Hf3TiO8 in I-42m, -2.4% uniaxial strain along [110] by r2SCAN meta-GGA -> average transverse strain 1.197 %
RbK5Cl6 in C2/m, #12 by PET-MAD-S 1.6 (machine-learned potential) -> mean atomic volume 31.9 Å3/atom
TiAl3 in Cmmm, #65 by LAK -> average DOS within approximately ±0.2 eV of the Fermi level 0.486 states/eV per atom, average v_F 5.089 10⁵ m/s
Zn2SeTe in P3m1, #156 by r2SCAN+rVV10 -> electron effective mass 0.13 m₀
Ge2Sn9C in P3m1 by DFT (PBEsol) -> average DOS within approximately ±0.4 eV of the Fermi level 0.274 states/eV per atom
Ba2ZrTiSe6 in P-3m1, #164 by DFT (PBEsol) -> calculated density 5.685 g/cm³, avg. NN distance r_NN 2.759 Å, length of lattice vector a 6.999 Å, lattice parameter c 6.111 Å, Se-site bond length averaged over the 2 nearest neighbours 2.606 Å
HgMnTe2 in Pmmm, #47 by DFT (PBEsol) -> theoretical energy gap 0.00 eV
SnSiC2 in P-4m2 by DFT (PBE) -> length of lattice vector a 3.327 Å, lattice parameter c 4.762 Å, calculated density 5.382 g/cm³, avg. NN distance r_NN 1.996 Å, shortest center-to-vertex distance in the Si coordination polyhedron 1.940 Å, maximum first-shell bond length around silicon 1.940 Å
Hg2Zn2S3Se in P3m1 by DFT (PBE) (remark: without LO-TO splitting) -> top zone-centre optical mode 305 cm-1
Pb2ZrTiO6 in P4mm, #99 by DFT-LDA -> mean atomic volume 13.1 Å3/atom
WSi2 in P6/mmm, #191 by DFT (PBEsol) -> average DOS within approximately ±0.2 eV of the Fermi level 0.424 states/eV per atom, average v_F 7.785 10⁵ m/s, structural energy difference relative to the P6222 form 617.5 meV per atom
CaHoPd2 in Fm-3m, +3% biaxial strain in the (001) plane, other dimensions held by DFT (PBEsol) (remark: not the ground state) -> avg. NN distance r_NN 3.057 Å, shortest center-to-vertex distance in the Ho coordination polyhedron 3.057 Å, maximum first-shell bond length around holmium 3.057 Å
AuP, two-dimensional (2D) nanosheet by DFT (PBEsol) (remark: doubtful) -> total DOS at the Fermi energy 0.497 states/eV per atom
CuCdSe2 in R3m by PET-OMat-S (machine-learned potential) -> formation energy from the elements -0.30 eV/atom
SnGeSi in Imm2, #44, uniaxial strain ε = +2% along [100] by GFN1-xTB (tight binding) -> strain energy per atom 2.391 meV per atom, σ_uniaxial (tensile > 0) 1.421 GPa
Pb2Nb2O7 pyrochlore, (001) in-plane biaxial strain of -0.8% by PET-OMAD-S (machine-learned potential) -> strain energy per atom 1.261 meV per atom, average in-plane stress (tensile positive) -1.866 GPa
SnMoSeTe3 in P3m1, #156 by rev-vdW-DF2 -> length of lattice vector a 3.609 Å, lattice parameter c 14.45 Å, calculated density 6.895 g/cm³, avg. NN distance r_NN 2.820 Å
Ta3Al5 in Pmmm by PW91 -> mean atomic volume 16.4 Å3/atom
Al2SeS in P-6m2 by vdW-DF (remark: without LO-TO splitting) -> top zone-centre optical mode 465 cm-1
Sr2ZrSnO6 in P4/mmm by DFT (PBE) -> calculated density 5.656 g/cm³, avg. NN distance r_NN 2.226 Å, length of lattice vector a 4.145 Å, lattice parameter c 8.222 Å, Sr-site bond length averaged over the 12 nearest neighbours 2.923 Å
RbC8 in Fddd, #70 by RPBE -> formation energy from the elements -0.13 eV/atom; vs experiment: formation enthalpy = -48.5 kJ/mol (from graphite and excess metal)
Si6C5Ge in Cm by DFT (PBE) -> shortest center-to-vertex distance in the Ge coordination polyhedron 2.241 Å, maximum first-shell bond length around germanium 2.270 Å
WMoSe4, two-dimensional (2D) nanosheet, uniaxial strain ε_yy = -0.75%, y in-plane and ⊥ shortest lattice vector by DFT (PBE) -> conduction band minimum below the vacuum level 3.66 eV
ilmenite NaBiO3 in R-3, +5.4% shear strain between [11-20] and [1-100] by PBE+D3 -> electron effective mass 0.35 m₀
Hg2TeS in R-3m, on the lattice of Ga2TeS by DFT (PBEsol) -> avg. NN distance r_NN 2.710 Å, Hg-site bond length averaged over the 6 nearest neighbours 2.755 Å
ScGaN2 in P4/mmm, #123 by PET-OMat-S (machine-learned potential) -> B_0 191 GPa
Ba2ZrTiO6 in P4/mmm, #123, (001) in-plane biaxial strain of -0.75% by DFT (PBE) -> theoretical energy gap 2.26 eV; vs experiment: unstrained Ba2ZrTiO6 (alloy, Pm-3m): band gap = 3.3 eV (diffuse reflectance)
Pd2Si in P63/mmc, #194, pressure: 10 GPa by r2SCAN meta-GGA -> average DOS within approximately ±0.2 eV of the Fermi level 0.406 states/eV per atom
B20 RuGe, uniaxial strain ε = -1% along [110] by DFT (PBEsol) -> mean atomic volume 14.0 Å3/atom
14H-SiC, (10-10) in-plane biaxial strain of +0.75% by GFN1-xTB (tight binding) -> mean atomic volume 11.4 Å3/atom; vs experiment: unstrained SiC (P3m1): volume = 10.35 Å³/atom (diffraction)
Cr2AlTaSe6 in R3, #146 by MACE-MPA-0 (machine-learned potential) -> mean atomic volume 21.0 Å3/atom
α-CsCl in Pm-3m by SevenNet-0 (machine-learned potential) -> G_H 5.69 GPa, Hill-averaged Young's modulus 14.96 GPa, stiffness matrix element C11 27.87 GPa, stiffness matrix element C12 6.28 GPa, stiffness matrix element C44 3.59 GPa, ν (Hill average) 0.315; vs experiment: shear modulus = 10 GPa, Young's modulus = 25.17 GPa (CsCl structure, polycrystal, 298 K, Voigt-Reuss-Hill average of single-crystal constants, from single-crystal elastic constants), C11 = 36.44 GPa (single crystal, 298 K), C12 = 8.8 GPa (cubic, 298 K), C44 = 8.063 GPa (300 K), Poisson's ratio = 0.27 (cubic, 293 K, polycrystal average from single-crystal data)